{"compound": "NbCrGe", "space_group": "P-62m", "method": "r²SCAN", "V/N [Å³ per atom]": 15.5}
{"compound": "Hg₃MgS₄", "space_group": "#215", "method": "r²SCAN+rVV10", "V/N [Å³ per atom]": 24.8}
{"compound": "ilmenite-type MnGeO3", "space_group": "R-3", "method": "r²SCAN+U", "V/N [Å³ per atom]": 10.5, "lab value": "MnGeO3 (Pbca): volume 12.20 Å³/atom (diffraction)"}
{"compound": "InCuSeS", "space_group": "#24", "method": "HSE", "V/N [Å³ per atom]": 23.1}
{"compound": "Ni₆Ge₂B", "space_group": "#189", "method": "r²SCAN", "V/N [Å³ per atom]": 10.6}
{"compound": "Na2PtS2", "space_group": "Cmc21", "method": "HSE06+D3", "V/N [Å³ per atom]": 18.6}
{"compound": "MoZnN₂", "space_group": "#186", "method": "r²SCAN", "V/N [Å³ per atom]": 10.5}
{"compound": "Ga₂MoTi₃", "space_group": "#164", "method": "r²SCAN", "V/N [Å³ per atom]": 15.5}
{"compound": "SnHgLi₂Te₄", "space_group": "#121", "method": "r²SCAN", "V/N [Å³ per atom]": 33.0}
{"compound": "Ti₃CaSr₂O₉", "space_group": "#123", "method": "r²SCAN", "V/N [Å³ per atom]": 11.8}
{"compound": "MnMgTe₂", "space_group": "#115", "method": "HSE", "V/N [Å³ per atom]": 33.1}
{"compound": "Sn₄Pd₁₅Y", "space_group": "#123", "method": "r²SCAN", "V/N [Å³ per atom]": 16.3}
{"compound": "(S8)3(AsI3)", "space_group": "R3m", "method": "r²SCAN+rVV10", "V/N [Å³ per atom]": 27.1, "lab value": "volume 27.84 Å³/atom (diffraction)"}
{"compound": "NiCaAs₂", "space_group": "#11", "method": "r²SCAN", "V/N [Å³ per atom]": 19.4}
{"compound": "RuVTa₂", "space_group": "#225", "method": "r²SCAN", "V/N [Å³ per atom]": 15.6}
{"compound": "Mn₃Si₂Se₆", "space_group": "#163", "method": "r²SCAN", "V/N [Å³ per atom]": 22.5}
{"compound": "2H-TaLiS₂", "method": "r²SCAN", "V/N [Å³ per atom]": 15.7}
{"compound": "Cu2MgSiTe3S", "space_group": "Cm", "method": "HSE", "V/N [Å³ per atom]": 25.4}
{"compound": "Al₃BC₃", "space_group": "#194", "method": "r²SCAN", "V/N [Å³ per atom]": 11.4}
{"compound": "MnZr₅", "space_group": "#65", "method": "r²SCAN", "V/N [Å³ per atom]": 21.1}
{"compound": "AlTa₄C₃ MAX phase", "method": "GGA-PBEsol", "V/N [Å³ per atom]": 12.6, "lab value": "volume 12.64 Å³/atom (293 K, diffraction)"}
{"compound": "VMn₂SbO₆", "space_group": "#62", "method": "r²SCAN+U", "V/N [Å³ per atom]": 14.2}
{"compound": "Ti₂HfO₆", "space_group": "#12", "method": "r²SCAN+U", "V/N [Å³ per atom]": 11.5}
{"compound": "Tb3Te4", "space_group": "Pbam", "method": "r²SCAN", "V/N [Å³ per atom]": 34.4}